Benchmark for SmCo(SeO3)2Cl (P-1)

Volume
- calculated, r2SCAN+U: 15.45 Å³/atom
- lab: 15.36 Å³/atom (diffraction)